rhombohedral Cd2SSe in R3m, rhombohedral by WC -> calculated band-gap energy 0.52 eV
trigonal SrPbSO6 in P312, trigonal by PBEsol (remark: doubtful) -> directionally averaged hole effective mass (harmonic mean) 4.332 mₑ
Zn3CdO8 in R-3 by HSE06 -> E_form -0.69 eV/atom
rhombohedral BiSb3S2Te4 in R3m, rhombohedral by rVV10 -> calculated lowest direct bandgap 0.385 eV
orthorhombic MgZnO2 in Pmmn, orthorhombic, biaxial ε_∥ = +1%, (100) plane by r2SCAN -> directionally averaged lattice thermal conductivity κ_L at 300 K 11.74 W/(m·K), isotropic average of the lattice thermal conductivity tensor at 300 K in the absence of isotopic disorder 11.91 W/(m·K)
hexagonal strontium oxide in P63/mmc, hexagonal by PBEsol (remark: without LO-TO splitting) -> highest-frequency Γ mode without LO–TO splitting 317 cm-1; vs observed: SrO (Fm-3m): highest zone-centre phonon 224 cm⁻¹
rhombohedral CdInPSe in R3m, rhombohedral by r2SCAN -> conduction-band effective mass 0.08 mₑ
orthorhombic W2RuAg in Cmmm, orthorhombic by r2SCAN -> electron-phonon mass enhancement parameter λ 0.575, average distance an electron travels between collisions at 300 K 6.114 nm
tetragonal Ba2HFBr2 in P-4m2, tetragonal by vdW-DF2 -> stiffness matrix element C13 26.92 GPa, stiffness matrix element C33 44.11 GPa, stiffness matrix element C44 17.69 GPa, Hill-averaged Poisson ratio 0.291, polycrystalline longitudinal sound velocity 3.516 km/s, S-wave velocity of the polycrystalline material 1.908 km/s
cubic Rb2MgCdF6 in Fm-3m, cubic by PBEsol -> atomic volume 15.1 A^3/atom
Cu2NiSnO4 in P2/m by r2SCAN (remark: without LO-TO splitting) -> highest-frequency Γ mode without LO–TO splitting 694 cm-1
HfTe2 in P63mc, +2% biaxial strain in the (0001) plane by r2SCAN+rVV10 -> strain along the (0001) plane normal -1.108 %
rhombohedral Ba2CuSi in R3m, rhombohedral by PET-OMAD-S (machine-learned potential) -> E_form -0.30 eV/atom
monoclinic SnPb2SiO8 in P2/m, monoclinic by r2SCAN -> atomic volume 11.9 A^3/atom
3R-niobium diselenide, -0.5% [11-20] uniaxial strain by r2SCAN+D3(BJ) -> wavenumber of the lowest-lying optical phonon at the Brillouin zone centre (negative if imaginary) 134.5 cm-1
monoclinic SrGa4O7 in C2/c, monoclinic, ε = +1.6% along [001], all other strain components zero by r2SCAN-L -> calculated lowest direct bandgap 2.754 eV
orthorhombic Ag5Cu in Pmmm, orthorhombic by HSE06 -> calculated band-gap energy 0.00 eV
tetragonal NaBaSb in P4/nmm, tetragonal by PBEsol -> stiffness matrix element C13 19.11 GPa, stiffness matrix element C33 38.31 GPa, stiffness matrix element C44 15.93 GPa, Hill-averaged Poisson ratio 0.248, polycrystalline longitudinal sound velocity 3.348 km/s, S-wave velocity of the polycrystalline material 1.938 km/s
trigonal NbMoSeTe3 in P3m1, trigonal, biaxial ε_∥ = -3%, (0001) plane by r2SCAN+rVV10 (remark: doubtful: two programs disagree under rVV10) -> D(E) averaged from about 0.2 eV below to about 0.2 eV above E_F 0.307 states/eV per atom
antiperovskite Sc3BIn in Pm-3m by PET-OMAD-S (machine-learned potential) -> bulk modulus 75 GPa
tetragonal V2AgGa in P4/mmm, tetragonal by PBEsol -> electrical resistivity at 300 K 26.5 μΩ·cm
SnB2O3Br2 in P31m by r2SCAN (remark: doubtful) -> directionally averaged hole effective mass (harmonic mean) 0.674 mₑ
tetragonal TiMoCu in P4/nmm, tetragonal by TASK -> calculated band-gap energy 0.00 eV
monoclinic Hg2Zn2STe3 in Pm, monoclinic by LDA -> atomic volume 28.2 A^3/atom